Computed values

1. Mn<sub>3</sub>Co<sub>3</sub>AsP<sub>2</sub> (P-62m, #189): GGA-PBE formation enthalpy -0.48 eV atom⁻¹
2. Na<sub>4</sub>BaS<sub>2</sub>I<sub>2</sub> (P4/mmm, #123): GGA-PBEsol formation enthalpy -1.34 eV atom⁻¹
3. In4Ga2P3SbAs2 (Cm): PBE+rVV10L (remark: doubtful: it includes the strain energy of another functional's geometry) formation enthalpy -0.18 eV atom⁻¹
4. ordered Ga<sub>0.2</sub>Al<sub>0.8</sub>P<sub>0.6</sub>Sb<sub>0.4</sub> (R3m, #160): SevenNet-0+D3(BJ) (machine-learned potential) formation enthalpy -0.30 eV atom⁻¹
5. rutile titanium dioxide: vdW-DF (remark: doubtful: it includes the strain energy of another functional's geometry) formation enthalpy -3.28 eV atom⁻¹ [measured: formation enthalpy = -3.2639 eV/atom (rutile, 298.15 K, oxygen combustion calorimetry)]
6. TaW<sub>2</sub>Si<sub>6</sub> (Fmmm, #69): GGA-PBE formation enthalpy -0.35 eV atom⁻¹
7. PdBr2 (R-3m), sheet, 1 layer: rev-vdW-DF2 formation enthalpy -0.29 eV atom⁻¹
8. HfSSe (P3m1, #156): r2SCAN+rVV10 (remark: doubtful: it includes the strain energy of another functional's geometry) formation enthalpy -1.71 eV atom⁻¹
9. dipotassium disulfide (P-62m, #189): DFT-LDA formation enthalpy -1.18 eV atom⁻¹ [measured: formation enthalpy = -432 kJ/mol for K2S2, or -1.12 eV/atom (powder, 298.15 K, National Bureau of Standards selected value from evaluated thermochemical measurements)]
10. zinc-blende Si<sub>0.5</sub>Ge<sub>0.5</sub>: PET-MAD-S 1.6 (machine-learned potential) formation enthalpy 0.01 eV atom⁻¹
11. BiSbSTe<sub>2</sub> (R3m, #160), two-dimensional structure, 1L nanosheet: DFT-LDA (remark: doubtful: it includes the strain energy of another functional's geometry) formation enthalpy -0.20 eV atom⁻¹
12. ordered Hg<sub>0.5</sub>Cd<sub>0.5</sub>S<sub>0.5</sub>Te<sub>0.5</sub> (R3m, #160): PBE+D4 (remark: doubtful: it includes the strain energy of another functional's geometry) formation enthalpy -0.31 eV atom⁻¹
13. LiGeTaO<sub>5</sub> (C2/c, #15): GGA-PBEsol formation enthalpy -2.40 eV atom⁻¹
14. EuTiO3 (I4/mcm): MACE-MPA-0 (machine-learned potential) formation enthalpy -3.30 eV atom⁻¹
15. VSnS<sub>4</sub> (P2/m, #10): optB88-vdW (remark: doubtful: it includes the strain energy of another functional's geometry) formation enthalpy -0.70 eV atom⁻¹
16. lithium osmate (R-3c, #167): GGA-PBE formation enthalpy -1.33 eV atom⁻¹
17. W<sub>2</sub>MoSi<sub>6</sub> (C222, #21): PET-MAD-S 1.6 (machine-learned potential) formation enthalpy -0.30 eV atom⁻¹
18. ordered SrBrCl<sub>0.5</sub>I<sub>0.5</sub> (P3m1, #156): PET-OMAD-S (machine-learned potential) formation enthalpy -2.02 eV atom⁻¹
19. ordered Mg<sub>0.5</sub>Cd<sub>0.5</sub>GeAs<sub>2</sub> (I-4, #82): r2SCAN meta-GGA formation enthalpy -0.26 eV atom⁻¹
20. GaAlNP (R3m): GGA-PBEsol (remark: doubtful: it includes the strain energy of another functional's geometry) formation enthalpy -0.39 eV atom⁻¹
21. beta-tin nitride: PET-MAD-S 1.6 (machine-learned potential) formation enthalpy 0.20 eV atom⁻¹
22. ordered Hf<sub>0.5</sub>Ti<sub>0.5</sub>O<sub>2</sub> (I-4m2, #119): GGA-PBE (remark: doubtful: it includes the strain energy of another functional's geometry) formation enthalpy -3.21 eV atom⁻¹ [measured: HfTiO4 (orthorhombic alpha-PbO2 type, disordered, Pbcn): formation enthalpy = -2034 kJ/mol, or -3.513 eV/atom (powder, 298 K, oxide-melt solution calorimetry with tabulated oxide enthalpies)]
23. gallium nitride: GGA-PBE formation enthalpy -0.47 eV atom⁻¹ [measured: formation enthalpy = -160 kJ/mol (298 K, thermochemical tables)]
24. Sc<sub>3</sub>In<sub>3</sub>Ga<sub>2</sub>BAl<sub>3</sub>N<sub>12</sub> (P3, #143): DFT-LDA formation enthalpy -1.08 eV atom⁻¹